Calculated properties

Calculations on a freestanding sheet of TaSnS₄ (space group P2/m) (2 layers) with DFT (LDA) yield a WF of 5.87 eV.

Calculations on a freestanding sheet of CdCl₂ (space group R3̄m) (2 layers) with rev-vdW-DF2 yield a calculated band gap of 3.62 eV. Experiment gives bulk CdCl2 (R-3m) a band gap of 6.4 eV (single crystal, near-normal-incidence reflectance).